With LAK, we obtain for SnGeSiS6 (Cc) (-3% biaxial strain in the (001) plane, other dimensions held) (remark: doubtful) a harmonic average of the effective mass of holes over crystal directions of 1.127 m₀.
With PBE, we obtain for SrCu2O2 (I41/amd) (remark: without LO-TO splitting) a highest optical phonon frequency at Γ of 579 cm^-1.
When unstrained LaAlO3 (R-3c) is measured, the refractive index is 2 (single crystal, at 611 nm). When unstrained LaAlO3 (perovskite, R-3c) is measured, the electronic permittivity is 4.51 (single crystal, FTIR reflectivity with factorized TO-LO fit). Calculations on rhombohedral perovskite LaAlO3 ((11-20) in-plane biaxial strain of +2%) with LDA yield a lowest zone-center optical phonon frequency (negative if imaginary) of -52.25 cm^-1, a mean electronic dielectric constant ε_∞ of 4.731 and a static refractive index n(0) averaged over directions of 2.175.
With MACE-MPA-0 (machine-learned potential), we obtain for ZnCd3Te4 (#215) (ε_[110] = -1.2%, uniaxial) a lowest zone-center optical phonon frequency (negative if imaginary) of 31.92 cm^-1.